DFT results

Formula & Space group & Case & expt. & Theory & Result \\
\hline
NiPtS2Br2 & P-3m1, no. 164 & - & - & Boltzmann equation in r²SCAN+rVV10 & share of the lattice thermal conductivity that is tunnelling between modes at 300 K by the Boltzmann equation in r2SCAN 0.51 %; mean width of the phonons, as a share of their frequency, in r2SCAN with dispersion forces at 300 K 0.7 % \\
Hf2Ti3GeO12 & Pc, no. 7 & - & - & Boltzmann equation in r²SCAN & share of the lattice thermal conductivity that is tunnelling between modes at 300 K by the Boltzmann equation in r2SCAN 31.00 %; ratio of the best direction's lattice thermal conductivity to the worst's at 300 K by the Boltzmann equation in r2SCAN 1.62; lattice thermal conductivity in its worst direction at 300 K by the Boltzmann equation in r2SCAN 2.10 W/(m K); mean width of the phonons, as a share of their frequency, in r2SCAN at 300 K 2.5 %; mean lattice thermal conductivity in r2SCAN at 300 K 2.64 W/(m K) \\
GaN & P42/mnm & - & GaN (wurtzite, P63mc): thermal conductivity = 2.2 W/(cm K) (300 K) & Boltzmann equation in r²SCAN & share of the lattice thermal conductivity that is tunnelling between modes at 300 K by the Boltzmann equation in r2SCAN 0.10 %; ratio of the best direction's lattice thermal conductivity to the worst's at 300 K by the Boltzmann equation in r2SCAN 1.44; lattice thermal conductivity in r2SCAN at 300 K in the worst direction 138.2 W/(m K); mean width of the phonons, as a share of their frequency, at 300 K by the Boltzmann equation in r2SCAN 0.54 %; mean lattice thermal conductivity at 300 K by the Boltzmann equation in r2SCAN 158.50 W/(m K) \\
Ag2CdSnSe4 & Pc & - & - & Boltzmann equation in r²SCAN & share of the lattice thermal conductivity that is tunnelling between modes at 300 K by the Boltzmann equation in r2SCAN 21.76 %; ratio of the best direction's lattice thermal conductivity to the worst's at 300 K by the Boltzmann equation in r2SCAN 1.15; lattice thermal conductivity in its worst direction at 300 K by the Boltzmann equation in r2SCAN 0.52 W/(m K); mean width of the phonons, as a share of their frequency, at 300 K by the Boltzmann equation in r2SCAN 6.59 %; mean lattice thermal conductivity at 300 K by the Boltzmann equation in r2SCAN 0.55 W/(m K) \\
CaAl9Bi2Sb7Te & R3m, no. 160 & - & - & Boltzmann equation in r²SCAN & share of the lattice thermal conductivity that is tunnelling between modes at 300 K by the Boltzmann equation in r2SCAN 2.33 %; mean width of the phonons, as a share of their frequency, in r2SCAN at 300 K 0.4 %; mean lattice thermal conductivity at 300 K by the Boltzmann equation in r2SCAN 13.34 W/(m K) \\
fergusonite LaNbO4 & - & - & - & Boltzmann equation in r²SCAN & share of the lattice thermal conductivity that is tunnelling between modes at 300 K by the Boltzmann equation in r2SCAN 16.14 %; ratio of the lattice thermal conductivity in r2SCAN at 300 K in the best direction to that in the worst 1.4; lattice thermal conductivity in r2SCAN at 300 K in the worst direction 2.23 W/(m K); mean width of the phonons, as a share of their frequency, in r2SCAN at 300 K 3.3 %; mean lattice thermal conductivity at 300 K by the Boltzmann equation in r2SCAN 2.74 W/(m K) \\
ScAl(BO3)2 & R-3, no. 148 & - & - & Boltzmann equation in r²SCAN & share of the lattice thermal conductivity that is tunnelling between modes at 300 K by the Boltzmann equation in r2SCAN 1.79 %; ratio of the best direction's lattice thermal conductivity to the worst's at 300 K by the Boltzmann equation in r2SCAN 1.15; lattice thermal conductivity in its worst direction at 300 K by the Boltzmann equation in r2SCAN 19.77 W/(m K); mean width of the phonons, as a share of their frequency, at 300 K by the Boltzmann equation in r2SCAN 0.84 %; mean lattice thermal conductivity at 300 K by the Boltzmann equation in r2SCAN 21.79 W/(m K) \\
InGa3N4 & Cmc2_1, no. 36 & - & In0.25Ga0.75N (alloy, P63mc): thermal conductivity = 2.8 W/(m K) (film, 608 nm, 295 K, time-domain thermoreflectance) & Boltzmann equation in r²SCAN & share of the lattice thermal conductivity that is tunnelling between modes at 300 K by the Boltzmann equation in r2SCAN 0.00 %; ratio of the best direction's lattice thermal conductivity to the worst's at 300 K by the Boltzmann equation in r2SCAN 1.15; lattice thermal conductivity in its worst direction at 300 K by the Boltzmann equation in r2SCAN 64.29 W/(m K); mean width of the phonons, as a share of their frequency, at 300 K by the Boltzmann equation in r2SCAN 0.30 %; mean lattice thermal conductivity in r2SCAN at 300 K 70.5 W/(m K) \\
NbCoSn & F-43m, no. 216 & - & thermal conductivity = 9.8 W/(m K) (polycrystal, 323 K, less the electrons' part, laser flash) & Boltzmann equation in r²SCAN & share of the lattice thermal conductivity that is tunnelling between modes at 300 K by the Boltzmann equation in r2SCAN 1.00 %; ratio of the best direction's lattice thermal conductivity to the worst's at 300 K by the Boltzmann equation in r2SCAN 1.00; lattice thermal conductivity in its worst direction at 300 K by the Boltzmann equation in r2SCAN 22.62 W/(m K); mean width of the phonons, as a share of their frequency, at 300 K by the Boltzmann equation in r2SCAN 0.60 %; mean lattice thermal conductivity in r2SCAN at 300 K 22.62 W/(m K) \\
Au6Sn7Si3P12 & C2, no. 5 & - & - & Boltzmann equation in r²SCAN+rVV10 & share of the lattice thermal conductivity that is tunnelling between modes at 300 K by the Boltzmann equation in r2SCAN 50.68 %; ratio of the best direction's lattice thermal conductivity to the worst's at 300 K by the Boltzmann equation in r2SCAN 1.12; lattice thermal conductivity in its worst direction at 300 K by the Boltzmann equation in r2SCAN 0.34 W/(m K); mean width of the phonons, as a share of their frequency, at 300 K by the Boltzmann equation in r2SCAN 6.10 %; mean lattice thermal conductivity at 300 K by the Boltzmann equation in r2SCAN 0.36 W/(m K) \\
chalcopyrite-type ZnSnP2 & - & - & thermal conductivity = 4.2 W/(m K) (polycrystal, 300 K, flash thermal diffusivity) & Boltzmann equation in r²SCAN & share of the lattice thermal conductivity that is tunnelling between modes at 300 K by the Boltzmann equation in r2SCAN 0.45 %; ratio of the best direction's lattice thermal conductivity to the worst's at 300 K by the Boltzmann equation in r2SCAN 1.03; lattice thermal conductivity in its worst direction at 300 K by the Boltzmann equation in r2SCAN 37.87 W/(m K); mean width of the phonons, as a share of their frequency, at 300 K by the Boltzmann equation in r2SCAN 0.36 %; mean lattice thermal conductivity at 300 K by the Boltzmann equation in r2SCAN 38.19 W/(m K); mean lattice thermal conductivity in r2SCAN at 300 K in grains of 20 nm 4.3 W/(m K) \\
LaIn3S6 & P2_1/m, no. 11 & - & - & Boltzmann equation in r²SCAN & share of the lattice thermal conductivity that is tunnelling between modes at 300 K by the Boltzmann equation in r2SCAN 22.00 %; ratio of the best direction's lattice thermal conductivity to the worst's at 300 K by the Boltzmann equation in r2SCAN 2.16; lattice thermal conductivity in its worst direction at 300 K by the Boltzmann equation in r2SCAN 0.83 W/(m K); mean width of the phonons, as a share of their frequency, at 300 K by the Boltzmann equation in r2SCAN 4.20 %; mean lattice thermal conductivity at 300 K by the Boltzmann equation in r2SCAN 1.29 W/(m K) \\
Tb2OBr3 & C2/m, no. 12 & - & - & Boltzmann equation in r²SCAN+rVV10 & share of the lattice thermal conductivity that is tunnelling between modes at 300 K by the Boltzmann equation in r2SCAN 4.64 %; ratio of the best direction's lattice thermal conductivity to the worst's at 300 K by the Boltzmann equation in r2SCAN 5.43; lattice thermal conductivity in its worst direction at 300 K by the Boltzmann equation in r2SCAN 0.85 W/(m K); mean width of the phonons, as a share of their frequency, at 300 K by the Boltzmann equation in r2SCAN 1.49 %; mean lattice thermal conductivity in r2SCAN with dispersion forces at 300 K 2.7 W/(m K) \\
Be2Sn2AsP3 & C2, no. 5 & - & - & Boltzmann equation in r²SCAN & share of the lattice thermal conductivity that is tunnelling between modes at 300 K by the Boltzmann equation in r2SCAN 0.15 %; ratio of the best direction's lattice thermal conductivity to the worst's at 300 K by the Boltzmann equation in r2SCAN 1.11; lattice thermal conductivity in its worst direction at 300 K by the Boltzmann equation in r2SCAN 26.57 W/(m K); mean width of the phonons, as a share of their frequency, at 300 K by the Boltzmann equation in r2SCAN 0.35 %; mean lattice thermal conductivity at 300 K by the Boltzmann equation in r2SCAN 27.73 W/(m K) \\
Ga2Te3 & Cc, no. 9 & - & Ga2Te3 (F-43m): thermal conductivity = 0.013 W/(cm K) & Boltzmann equation in r²SCAN+rVV10 & share of the lattice thermal conductivity that is tunnelling between modes at 300 K by the Boltzmann equation in r2SCAN 1.86 %; ratio of the best direction's lattice thermal conductivity to the worst's at 300 K by the Boltzmann equation in r2SCAN 1.44; lattice thermal conductivity in its worst direction at 300 K by the Boltzmann equation in r2SCAN 2.60 W/(m K); mean width of the phonons, as a share of their frequency, at 300 K by the Boltzmann equation in r2SCAN 1.07 %; mean lattice thermal conductivity at 300 K by the Boltzmann equation in r2SCAN 3.24 W/(m K) \\
LiGaGe2N4 & Pmn2_1, no. 31 & - & - & Boltzmann equation in r²SCAN & share of the lattice thermal conductivity that is tunnelling between modes at 300 K by the Boltzmann equation in r2SCAN 0.19 %; ratio of the best direction's lattice thermal conductivity to the worst's at 300 K by the Boltzmann equation in r2SCAN 1.36; lattice thermal conductivity in its worst direction at 300 K by the Boltzmann equation in r2SCAN 55.16 W/(m K); mean width of the phonons, as a share of their frequency, at 300 K by the Boltzmann equation in r2SCAN 0.31 %; mean lattice thermal conductivity in r2SCAN at 300 K 67.3 W/(m K) \\
wolframite-type InTaO4 & - & - & - & Boltzmann equation in r²SCAN & share of the lattice thermal conductivity that is tunnelling between modes at 300 K by the Boltzmann equation in r2SCAN 2.60 %; ratio of the best direction's lattice thermal conductivity to the worst's at 300 K by the Boltzmann equation in r2SCAN 1.68; lattice thermal conductivity in its worst direction at 300 K by the Boltzmann equation in r2SCAN 9.54 W/(m K); mean width of the phonons, as a share of their frequency, at 300 K by the Boltzmann equation in r2SCAN 1.42 %; mean lattice thermal conductivity at 300 K by the Boltzmann equation in r2SCAN 12.76 W/(m K) \\
Cs4CdGa12Sb6P4 & Cm, no. 8 & - & - & Boltzmann equation in r²SCAN & share of the lattice thermal conductivity that is tunnelling between modes at 300 K by the Boltzmann equation in r2SCAN 3.79 %; ratio of the best direction's lattice thermal conductivity to the worst's at 300 K by the Boltzmann equation in r2SCAN 1.11; lattice thermal conductivity in its worst direction at 300 K by the Boltzmann equation in r2SCAN 3.26 W/(m K); mean width of the phonons, as a share of their frequency, at 300 K by the Boltzmann equation in r2SCAN 1.19 %; mean lattice thermal conductivity at 300 K by the Boltzmann equation in r2SCAN 3.47 W/(m K) \\
gamma-Ca2GeO4 & - & - & Ca2GeO4 (cunyite, Pnma): thermal conductivity = 0.03 W/(cm K) (298 K, Cr4+-doped laser crystal) & Boltzmann equation in r²SCAN & share of the lattice thermal conductivity that is tunnelling between modes at 300 K by the Boltzmann equation in r2SCAN 5.39 %; ratio of the best direction's lattice thermal conductivity to the worst's at 300 K by the Boltzmann equation in r2SCAN 1.57; lattice thermal conductivity in its worst direction at 300 K by the Boltzmann equation in r2SCAN 5.14 W/(m K); mean width of the phonons, as a share of their frequency, in r2SCAN at 300 K 1.6 %; mean lattice thermal conductivity at 300 K by the Boltzmann equation in r2SCAN 7.06 W/(m K) \\
LaIrO3 & Pnma, no. 62 & - & - & Boltzmann equation in r²SCAN & share of the lattice thermal conductivity that is tunnelling between modes at 300 K by the Boltzmann equation in r2SCAN 4.99 %; ratio of the lattice thermal conductivity in r2SCAN at 300 K in the best direction to that in the worst 1.3; lattice thermal conductivity in r2SCAN at 300 K in the worst direction 6.00 W/(m K); mean width of the phonons, as a share of their frequency, in r2SCAN at 300 K 2.3 %; mean lattice thermal conductivity at 300 K by the Boltzmann equation in r2SCAN 6.65 W/(m K) \\
CsRb3Ir4Ta4O24 & Pmm2 & temperature: 300 & - & Boltzmann equation in r²SCAN & share of the lattice thermal conductivity that is tunnelling between modes at 300 K by the Boltzmann equation in r2SCAN 25.85 % \\